DFT results

rhombohedral B6N5As (R32) | rev-vdW-DF2 | electron effective mass m* 0.75 m0
Hf2ZrTiSe8 (P-42m) | DFT-HSE06 | computed band-gap energy 1.02 eV
bcc tantalum metal, +1.5% isotropic strain within the (001) plane | PET-OMAD-S (machine-learned potential) | energy relative to the unstrained structure 2.759 meV/atom | ⟨σ_∥⟩ (tension positive) 1.726 GPa
rhombohedral AlGa3SbP3 (R3m), at the lattice parameters of AlGa3AsP3 | DFT-PBEsol | harmonic mean of the directional hole effective masses 0.211 m0
cubic LuTl3 (Pm-3m) | DFT-PBE | crystallographic density D_x 12.17 g/cm3 | mean nearest-neighbour (NN) spacing 3.363 angstrom | a 4.756 angstrom | mean Lu-site bond distance (CN = 12) 3.363 angstrom; vs experiment: a = 4.638 Å
monoclinic In3AlN4 (Pm) | DFT-PBEsol | mean atomic volume 14.1 Å³/atom
rhombohedral Ag2TaNbO6 (R-3) | DFT-PBEsol | electron effective mass m* 0.44 m0
hexagonal Sn3C2Ge (P63mc), +3% isotropic strain within the (11-20) plane | DFT-PBEsol | mean atomic volume 20.3 Å³/atom